According to PBEsol, the (11-20) surface of RuRh (space group R-3m) (8.0 Å film) has an E_vac − E_F of 4.48 eV.
At the SevenNet-0 (machine-learned potential) level, LaLuRh6B4 (space group P6/mmm) shows a ΔE_f of -0.71 eV per atom.
According to HSE06, a sheet of BiSbTe3 (space group P2/m) (1 layer) has an electron affinity χ of 4.18 eV.
According to RPBE, a Sb substitutional on S (SbS) in manganese sulfide (MnS) (space group R-3m) (site fraction 1/14) has a calculated largest E_g near the Fermi energy of 0.490 eV and a calculated energy gap between occupied and unoccupied states of 0.000 eV.
According to PBEsol, the (010) face of lithium tantalate (LiTaO3) (space group Cmcm) (thickness t = 15.0 Å) has a surface formation energy of 3.15 J/m².
According to PBEsol, the (100) face of orthorhombic platinum monogermanide (thickness t = 8.7 Å) has a density of states N(E) averaged over approximately E_F ± 0.2 eV of 0.451 states/eV per atom.
According to PBE, HCdOCl (space group P6_3mc) (remark: doubtful: it includes the strain energy of another functional's geometry) has a ΔE_f of -1.10 eV per atom. Measurements on it find a formation enthalpy of -119 kcal/mol (298 K).
According to PBE, CdI2-type iron(II) bromide has a magnetic moment per atom of 1.33 μB per atom. In the lab, FeBr2 (P-3m1) shows a saturation moment per atom of 1.416 μB (in a saturating field, 4.2 K, magnetization above the metamagnetic transition at 3.15 T).
According to PW91, a Bi substitutional on Ca (BiCa) in CaPbS2 (space group R-3m) (site fraction 1/7) (remark: doubtful: it includes the strain energy of another functional's geometry) has a substitution energy of 4.86 eV.
At the HSE06@PBE level, RbTlO (space group P4/nmm) shows a calculated minimum direct band gap of 1.806 eV.
According to LDA, the (110) face of CsCl-type MgAu (thickness t = 11.5 Å) has a calculated bandgap energy of 0.00 eV.
According to rev-vdW-DF2, a (110)-oriented film of lead selenide (PbSe) (around 13 Å in thickness) has an ionization energy of 4.89 eV.
At the SevenNet-l3i5 (machine-learned potential) level, TiVSi4 (space group F222) shows an atomic volume of 13.3 Å³/atom.
At the PBE level, RhCoCuNi (space group Pmm2) shows an a-axis length of 2.612 angstrom, a b-axis lattice constant of 4.202 angstrom, a unit-cell parameter c of 4.449 angstrom, a volumetric mass density of 9.661 g/cc, a mean nearest-neighbour distance of 2.533 angstrom and an average distance from Co to its 12 nearest neighbors of 2.584 angstrom.
At the BLYP level, the (11-20) face of Pb3S2Se (space group P-3m1) (thickness t = 6.3 Å) (remark: doubtful: it includes the strain energy of another functional's geometry) shows a surface formation energy of 0.35 J/m².
According to r2SCAN+D3(BJ), the (100) face of Cu3Se2 (space group P-42_1m) (thickness t = 12.5 Å) has an E_vac − E_F of 5.61 eV.